First-principles data

At the DFT-r2SCAN level, Rb2PbCd2Se4 (C2/m) (+2% uniaxial strain along [010]) (remark: without LO-TO splitting) shows an ω_max(Γ) of 199 cm-1.
According to DFT-PBEsol, Ge3C (C2/m, monoclinic) (remark: without LO-TO splitting) has an ω_max(Γ) of 649 cm-1.
According to DFT-PBEsol, TiMo3Ru4 (P-6m2, hexagonal) (remark: without LO-TO splitting) has an ω_max(Γ) of 248 cm-1.
At the DFT-r2SCAN level, Na2CdGeTe2Se2 (C2, monoclinic) (using the Ag2CdGeTe2Se2 cell parameters) (remark: without LO-TO splitting) shows an ω_max(Γ) of 288 cm-1.
According to DFT-PBEsol, CaCdAgIn (F-43m, cubic) (remark: without LO-TO splitting) has an ω_max(Γ) of 195 cm-1.
According to DFT-r2SCAN, Zr2CoSi2 (Immm) (remark: without LO-TO splitting) has an ω_max(Γ) of 416 cm-1.
According to DFT (LDA), ZnIn2SnN4 (I-42m, tetragonal) (remark: without LO-TO splitting) has an ω_max(Γ) of 614 cm-1.
At the DFT (LDA) level, Mo2Pb3Sb (Fmm2, orthorhombic) (remark: without LO-TO splitting) shows an ω_max(Γ) of 195 cm-1.
According to DFT-PBEsol, ZrCoNiSi2 (I-4m2, tetragonal) (remark: without LO-TO splitting) has an ω_max(Γ) of 496 cm-1.
At the PET-OMAD-S (machine-learned potential) level, Lu4SnC2Sb (P-6m2, hexagonal) (using the Sc4SnC2Sb cell parameters) (remark: without LO-TO splitting) shows an ω_max(Γ) of 541 cm-1.
At the DFT-PBEsol level, In2GaP3 (I-4m2, tetragonal) (remark: without LO-TO splitting) shows an ω_max(Γ) of 342 cm-1.
According to DFT-PBEsol, Sr2ZnO2Br2 (C2/m) (+1% biaxial strain in the (100) plane, other dimensions held) (remark: without LO-TO splitting) has an ω_max(Γ) of 683 cm-1.
According to rVV10, AgHSe (Aem2, orthorhombic) ((100) biaxial strain, ε = +3%) (remark: without LO-TO splitting) has an ω_max(Γ) of 2212 cm-1.
According to MACE-MPA-0 (machine-learned potential), RuCo2Ni2 (R-3m, rhombohedral) ((0001) biaxial strain, ε = +0.8%) (remark: without LO-TO splitting) has an ω_max(Γ) of 246 cm-1.
At the DFT-r2SCAN level, RbBa2O6At (R-3, rhombohedral) (remark: without LO-TO splitting) shows an ω_max(Γ) of 650 cm-1.
According to DFT-PBEsol, Ta2Pb (I4/mmm, tetragonal) (remark: without LO-TO splitting) has an ω_max(Γ) of 162 cm-1.
According to DFT (LDA), MgHfF6 (Fm-3m) (remark: without LO-TO splitting) has an ω_max(Γ) of 693 cm-1.
At the DFT-r2SCAN level, In2SnS (I-42d, tetragonal) (+0.75% [110] uniaxial strain) (remark: without LO-TO splitting) shows an ω_max(Γ) of 223 cm-1.
According to MACE-MPA-0 (machine-learned potential), Au3InSnBi (R3, rhombohedral) (remark: without LO-TO splitting) has an ω_max(Γ) of 132 cm-1.
According to PET-OMat-S (machine-learned potential), ScZn2 (P6/mmm) (-3% biaxial strain in the (0001) plane) (remark: without LO-TO splitting) has an ω_max(Γ) of 244 cm-1.
According to DFT-PBEsol, rocksalt SrO (Fm-3m, cubic) ([001], [110] shear strain component = +3.6%) (remark: without LO-TO splitting) has an ω_max(Γ) of 207 cm-1. Experimentally, unstrained SrO (Fm-3m) has a highest zone-centre phonon of 224.2 cm⁻¹ (TO mode).
At the PET-OMat-S (machine-learned potential) level, BaPt2B2C (I4/mmm, tetragonal) (remark: without LO-TO splitting) shows an ω_max(Γ) of 1233 cm-1.
At the rVV10 level, Ta2Se (P4/nmm, tetragonal) (remark: without LO-TO splitting) shows an ω_max(Γ) of 203 cm-1.
According to DFT-r2SCAN, Tl4SbPBi2 (I-4) (remark: without LO-TO splitting) has an ω_max(Γ) of 251 cm-1.